First-principles data

Task: estimate the EAM (force field) result for B2 NiAl in Pm-3m (remark: without LO-TO splitting).
Answer: top zone-centre optical mode 274 1/cm

Task: estimate the rev-vdW-DF2 result for hexagonal NbWS2Se2 in #187 (+3% uniaxial strain along [11-20]).
Answer: electronic DOS in a window of about ±0.2 eV centered on the Fermi energy 0.477 states/eV per atom

Q: What does r2SCAN meta-GGA give for monoclinic ordered Ge0.75Si0.25O2 in #3 (-1% biaxial strain in the (001) plane)?
A: The ΔE vs. the undeformed cell is 3.214 meV atom⁻¹ and the average in-plane stress (tensile positive) is -5.444 GPa.

Task: estimate the revPBE result for PtAl in P-6m2.
Answer: calculated band-gap energy 0.00 eV
As measured, PtAl (P213) has a band gap of 0 eV (a metal, no gap).

Q: What does PW91 give for LaLuY2O6 in P3m1 (-2.25% biaxial strain in the (0001) plane, other dimensions held) (remark: doubtful: it includes the strain energy of another functional's geometry)?
A: The ΔE vs. the undeformed cell is 25.23 meV atom⁻¹.

Q: What does GGA-PBEsol give for orthorhombic Fe6CoPd in #38?
A: The electronic DOS in a window of about ±0.2 eV centered on the Fermi energy is 0.764 states/eV per atom, the spin polarisation near the Fermi level is -53.75 % and the largest local magnetic moment (spin contribution) is 2.712 μB.

Q: What does SevenNet-0 (machine-learned potential) give for hexagonal Ti3CrMo2N6 in #174 (+1.5% biaxial strain in the (0001) plane)?
A: The ΔE vs. the undeformed cell is 4.936 meV atom⁻¹ and the average in-plane stress (tensile positive) is 5.000 GPa.

Q: What does Stillinger-Weber (force field) give for monoclinic Hg6S2SeTe3 in #8 (-1% biaxial strain in the (001) plane)?
A: The volume per atom is 29.4 A^3/atom.

Q: What does RPBE give for hexagonal LiBaAs in #187 (-1.2% biaxial strain in the (0001) plane)?
A: The volume per atom is 28.2 A^3/atom.

Q: What does MACE-MPA-0 (machine-learned potential) give for trigonal HfZrTiS6 in #156?
A: The stiffness matrix element C44 is 26.98 GPa, the ν_H is 0.262, the longitudinal acoustic velocity (polycrystalline average) is 5.570 km s⁻¹, the transverse wave speed c_T in a polycrystalline solid is 3.163 km s⁻¹ and the Θ_D (elastic) is 402.1 K.

Task: estimate the GGA-PBEsol result for Ga6PN5 in P31m (remark: without LO-TO splitting).
Answer: top zone-centre optical mode 647 1/cm

Q: What does PW91 give for Sr2SnHfO6 in P4/mmm?
A: The formation enthalpy is -2.87 eV/atom.

Q: What does GGA-PBE give for a sheet of MoO3?
A: The ionization potential (IP) is 8.49 eV.

Task: estimate the optB88-vdW result for Ge2SSe in R-3m.
Answer: bulk modulus B_0 59 GPa

Q: What does DFT-LDA give for Ni2CuIn in F-43m?
A: The volume per atom is 12.4 A^3/atom.

Task: estimate the RPBE+D3 result for rock-salt RbF in Fm-3m (-3% biaxial strain in the (110) plane).
Answer: electron band mass 0.50 m₀